Calculated properties

Calculations on LiBePdBr$_{5}$ in C2/m with r²SCAN yield an electronic contribution to the dielectric constant of 4.28.

Calculations on LaRu$_{2}$P$_{2}$ in I4/mmm with isotropic Eliashberg theory in PBEsol yield an isotropic Migdal–Eliashberg critical temperature of 3.0 K. As measured, it has a superconducting temperature of 4.1 K (by magnetisation measurements, on single crystals).

Calculations on Ti$_{2}$WS$_{8}$ in P2$_{1}$/m with r2SCAN+rVV10 yield a r2SCAN BTE mean free path Λ$_{50}$ at 50% thermal conductivity accumulation at 300 K of 77.6 nm, a r2SCAN-BTE orientationally averaged lattice thermal conductivity at 300 K in the isotopically pure limit of 13.97 W/(m·K) and a relative weight of four-phonon processes in the scattering of heat-conducting phonons at 300 K (r2SCAN Boltzmann transport) of 10 %.

Calculations on thortveitite-type Zn$_{2}$P$_{2}$O$_{7}$ with a calculation of effective masses (r2SCAN on HSE06's structure, without spin-orbit coupling) yield an average hole effective mass of 1.45 m₀, an electron DOS mass of 0.44 m₀, a m*$_{e}$ along the lightest axis of 0.42 m₀, an electron effective mass in the heaviest direction of 0.50 m₀, a splitting between the lowest and next conduction bands at the conduction band minimum of 3.28 eV and a DOS effective mass m$_{d}$* for holes of 1.87 m₀.

With r²SCAN, we obtain for TlCu$_{2}$Br$_{3}$ in Cmcm a mean atomic volume of 27.2 Å3/atom.

Calculations on Rb$_{2}$GaF$_{7}$ in P4/mmm with HSE06, of the electrons alone, at long wavelengths yield a birefringence of 0.212 and an index of refraction of 1.432.

Calculations on Cs$_{2}$VSbO$_{6}$ in P2$_{1}$/m (temperature: 300) with r²SCAN yield a lattice contribution to the thermal conductivity at 300 K, maximized over direction (Boltzmann equation, r2SCAN functional) of 2.16 W/(m·K), a minimum principal component of κ$_{ph}$(300 K) from the BTE at the r²SCAN level of 0.46 W/(m·K), a highest-to-lowest directional ratio of lattice thermal conductivity κ$_{l}$ at 300 K obtained by solving the BTE with r2SCAN force constants of 4.73, a r2SCAN-BTE orientationally averaged lattice thermal conductivity at 300 K in the isotopically pure limit of 1.11 W/(m·K), a mean phonon Γ/ω at 300 K (r2SCAN BTE) of 6.2 % and a Wigner coherence term as a fraction of the total lattice thermal conductivity at 300 K (r2SCAN, Boltzmann transport) of 22 %.

Calculations on Lu4NH4 in P-3m1 with r2SCAN+rVV10 yield a hyperbolic bandwidth of 0.16 eV, a C* of 12, a lightness index L* of 60, a CIELAB red–green component of 8, a b* value of 8 and a lowest principal plasma energy of 0.78 eV.

With r²SCAN, we obtain for AuCd$_{3}$ in P6$_{3}$cm a ρ of 10.64 g/cm³, a formation energy ΔE$_{cp}$ relative to the most competing phases of -16 meV/atom, a cohesive energy per atom of 1.83 eV/atom and an electronic density of states at the Fermi level N(E$_{F}$) of 0.20 per eV per atom. When it is measured, the density is 10.88 g/cm³ (Cu3P type, X-ray density, X-ray diffraction).

With GGA-PBEsol, we obtain for SrRhIr in Imma an electron-phonon-coupling-weighted log-average phonon energy of 6.0 meV, a London magnetic penetration depth of the defect-free crystal of 92 nm, a ξ$_{0}$ (clean limit) of 8 nm, a relative spread of the superconducting gap Δ$_{k}$ across the Fermi surface of 82 % and a product λ⟨ω²⟩ of EPC constant and mean square phonon frequency of 145 meV².

With r2SCAN+rVV10, we obtain for ZrTi$_{3}$C$_{2}$F$_{4}$ in Pm a fraction of incident solar radiation absorbed by a flat surface of 46 %, a Q$_{LSP}$ (−ε′/ε″) at 633 nm of 0.00 and a reflectivity at 633 nm of 49 %.

Calculations on rhombohedral IrSc7Cl12 in R-3 with r2SCAN+rVV10 yield a maximum atomic magnetic moment μ$_{max}$ of 0.31 μB, a μ_0M_s of 0.00 T and an energy of the lowest non-ferromagnetic order relative to the ferromagnetic state of 4 meV per magnetic atom.

Calculations on Na$_{8}$PdBi$_{7}$Sb$_{2}$ in Pm (wavelength: 633, thickness: 10) with r2SCAN, for the best-conducting or the mean polarisation yield an E$_{pl}$ of the lowest plasmon mode (best-conducting or average polarization) of 3.62 eV.

With r²SCAN, we obtain for Pb$_{2}$ZnWO$_{6}$ in R3m a mean atomic volume of 13.1 Å3/atom.

With r2SCAN+rVV10, we obtain for RbOH in Cmc2$_{1}$ a mean atomic volume of 15.2 Å3/atom.

Calculations on Si$_{3}$Cl$_{4}$F$_{4}$ in P1 with HSE06 yield a calculated E$_{g}$ (direct) of 2.90 eV.

With r²SCAN, we obtain for Dy$_{4}$Ge$_{3}$Se$_{3}$S$_{9}$ in R3c (remark: 4f moments left out) a magnetic moment per atom of 0.00 Bohr magnetons per atom.

With HSE06, we obtain for BiTaOF$_{6}$ in P2$_{1}$ a calculated band gap E$_{g}$ of 5.95 eV.

With HSE06, we obtain for Na$_{4}$CdSb$_{2}$ in R$\bar{3}$m a calculated E$_{g}$ (direct) of 1.40 eV.

With HSE06, we obtain for ScTiTaO6 in C2/m a calculated E$_{g}$ (direct) of 4.10 eV and a calculated fundamental gap including spin–orbit effects of 3.98 eV.

With r2SCAN+D4, we obtain for Li2BiSeBr3 in P3m1 a mean atomic volume of 28.0 Å3/atom.

Calculations on SrMgH$_{4}$ in Cmc2$_{1}$ with HSE06 yield a calculated E$_{g}$ (direct) of 4.27 eV, a ρ of 2.59 g/cm³ and a formation energy ΔE$_{cp}$ relative to the most competing phases of -6 meV/atom.

Calculations on CsClF in I4/mmm with r²SCAN yield a magnetic moment per atom of 0.00 Bohr magnetons per atom.

Calculations on PbMo$_{2}$O$_{6}$ in Fm$\bar{3}$m with GGA-PBEsol yield an E$_{form}$ of -1.86 eV/atom.